Computed values

Calculations on Fe6PdNi in P4/mmm (-4.5% biaxial strain in the (001) plane, other dimensions held) with optB88-vdW yield a calculated electronic band gap of 0.00 eV.

Calculations on rhombohedral InSc2YN4 in R3m with GGA-PBEsol yield an effective mass of electrons of 0.41 m_0.

Calculations on ZrVS4 in P-6m2 (-1% biaxial strain in the (0001) plane) with GGA-PBE yield a net spin moment of 0.13 μB/atom.

Calculations on tetragonal NbNa3O8 in I-42m with DFT-LDA yield an effective mass of electrons of 1.61 m_0.

Calculations on cubic Ru in Fm-3m with rSCAN yield a bulk modulus B0 of 333 GPa. Measurements on Ru (P63/mmc) find a bulk modulus of 320.8 GPa (298 K, isothermal).

Calculations on orthorhombic V2TiSi6 in C222 with SCAN (remark: doubtful: it includes the strain energy of another functional's geometry) yield an E_form of -0.46 eV per atom.

Calculations on rock-salt SnSe in Fm-3m with GGA-PBE yield a ρ of 5.926 g/cc, an average nearest-neighbor distance ⟨dNN⟩ of 3.026 Å, a cell length a of 6.051 Å and a ⟨d⟩ from the Sn site to its 6 NNs of 3.026 Å. Measurements on it find a = 6.02 Å (cF8). Measurements on SnSe (orthorhombic, Pnma) find a density of 6.179 g/cm³ (300 K).

Calculations on beta-quartz SiO2 (pressure: 6 GPa) with BKS (force field) yield a mean atomic volume of 13.4 Å³/atom. Measurements on SiO2 (P6222) at ambient pressure find a volume of 13.23 Å³/atom (diffraction).